DFT results

Calculations on chalcopyrite silver selenogallate with PBE0 yield an E_form of -0.59 eV atom⁻¹. Experimentally, it has a formation enthalpy of -239.4 kJ/mol (298 K, EMF). With r²SCANh, we obtain for scheelite-type CaMoO4 [I41/a] (on the r2SCAN structure) a calculated energy band gap of 4.65 eV. As measured, it has a band gap of 4.5 eV (tetragonal scheelite, single crystal, optical absorption). Calculations on niobium(III) nitride (NbN) [#225] with rev-vdW-DF2 yield an aggregate shear modulus of 133 GPa, a Young's modulus (isotropic average) of 350 GPa, an isotropic Poisson's ratio of 0.318, a C11 of 706 GPa, a C12 of 128 GPa and a C13 of 128 GPa. Measurements on NbN (Fm-3m) find a shear modulus of 165 GPa (Voigt average of elastic constants measured by neutron scattering), a Young's modulus of 400 GPa (sound velocity), a Poisson's ratio of 0.26 (sound velocity), a C11 of 608 GPa (295 K, neutron scattering) and a C12 of 134 GPa (295 K, neutron scattering). Calculations on ErBiW2O9 [Pnma] with r²SCAN, corrected for spin-orbit coupling (remark: 4f levels left out) yield a calculated energy band gap of 3.21 eV. Calculations on Mo2BC [Cmcm] with rVV10 yield a C33 of 538 GPa, a C44 of 167 GPa and a C66 of 172 GPa. Calculations on Cs2Ge3Se8Zn [#19] with r²SCAN yield a unit-cell edge length a of 7.634 Å, a b of 13.046 Å and a c lattice constant of 17.853 Å. As measured, Cs2Ge3Se8Zn (P212121) has a = 7.576, b = 12.619, c = 17.654 Å (293 K, diffraction, on the paper's own axes). Calculations on B2 AgLa with r²SCAN yield a C33 of 72.8 GPa, a C44 of 22.2 GPa and a C66 of 22.2 GPa. Experiment gives it a C44 of 20.9 GPa (270 K, elastic constant measurement). With G0W0@r²SCAN, we obtain for Ba2InSe5Y [#36] (on the r2SCAN+rVV10 structure) a calculated Eg^dir of 2.52 eV. In experiments on Ba2InSe5Y (Cmc21), the band gap is 2.31 eV (powder, diffuse reflectance). Calculations on zinc-blende GaSb [F-43m] (on the r2SCAN+rVV10 structure) with r²SCAN with spin-orbit coupling (remark: by independent particles and with the shift to HSE06's gap, at long wavelengths) yield a RI of 3.73 and a birefringence of 0.000. Measurements on it find a refractive index of 3.92 (at band gap photon energy). With HSEsol, we obtain for CaSnSiO5 [C2/c] a unit-cell edge length a of 6.646 Å, a b of 8.835 Å, a c lattice constant of 7.131 Å and a beta of 113.52 deg. Experimentally, CaSnSiO5 (C2/c) has a = 6.668 Å (X-ray diffraction, on the paper's own axes). Calculations on YAB (yttrium aluminium borate) [#155] with PBE+D3 yield a C33 of 259 GPa, a C44 of 69.3 GPa and a C66 of 97.6 GPa. Measurements on it find a C33 of 270.9 GPa (295 K, ultrasonic pulse-echo) and a C44 of 74.9 GPa (295 K, ultrasonic pulse-echo). With LAK, we obtain for Heusler Ni2HfAl [Fm-3m] a unit-cell edge length a of 6.121 Å. Experiment gives it a = 6.08 Å.